1. K2NiF4-type Sr₂TiO₄, +1.5% biaxial strain in the (110) plane, other dimensions held: HSE06 calculated E_gap 3.5 eV; vs experimental value: unstrained Sr2TiO4 (I4/mmm): band gap = 3.5 eV (powder, UV-Vis against BaSO4)
2. TiTa2WN4 (space group P3m1): PBEsol (remark: without LO-TO splitting) maximum zone-center phonon frequency (no LO-TO splitting) 638 cm-1